DFT results

Task: estimate the DFT-PBEsol result for β-trisilicon tetranitride (+1.5% biaxial strain in the (0001) plane).
Answer: calculated smallest direct gap 4.412 eV
In experiments on unstrained Si3N4 (cubic spinel, Fd-3m), the band gap is 4.8 eV (powder, soft X-ray absorption and emission spectroscopy).

Task: estimate the PET-MAD-S 1.6 (machine-learned potential) result for B3 aluminium antimonide (+1% biaxial strain in the (001) plane).
Answer: energy relative to the unstrained cell 1.357 meV/atom and mean in-plane stress, positive in tension 0.716 GPa

Q: What does SevenNet-0 (machine-learned potential) give for MnVBi$_{2}$Br$_{2}$ in Pm, No. 6 (remark: not the ground state)?
A: The shear modulus (Hill average) is 11.10 GPa and the Young's modulus (Hill average) is 29.70 GPa.

Q: What does PET-OMAD-S (machine-learned potential) give for Hf$_{5}$TiN$_{6}$ in P4/mmm, No. 123 (-1% uniaxial strain along [100])?
A: The volume is 11.0 Å³ per atom.

Task: estimate the SevenNet-0 (machine-learned potential) result for NaCo5O3F5 in Cm (remark: not the ground state).
Answer: shear modulus (Hill average) 20.90 GPa and Young's modulus (Hill average) 57.52 GPa

Q: What does PW91 give for ordered HgS$_{0.5}$Se$_{0.5}$ in R3m, No. 160 (on the lattice of Cd2SSe)?
A: The shear modulus (Hill average) is 10.00 GPa, the Young's modulus (Hill average) is 28.43 GPa, the elastic constant C33 is 85.72 GPa, the elastic constant C44 is 8.32 GPa, the transverse speed of sound in a polycrystal is 1.146 km/s and the elastic Debye temperature is 127.7 K.

Task: estimate the DFT (LDA) result for Ca$_{2}$AlSb in Amm2, No. 38.
Answer: density of states within about 0.2 eV of the Fermi level 0.698 states/eV per atom, mean Fermi velocity 3.274 10⁵ m/s, shear modulus (Hill average) 27.76 GPa, Young's modulus (Hill average) 69.00 GPa, Poisson's ratio (Hill average) 0.243 and longitudinal speed of sound in a polycrystal 4.800 km/s

Q: What does LAK give for TiNbN2 in P4/mmm (remark: doubtful)?
A: The mean Fermi velocity is 7.884 10⁵ m/s.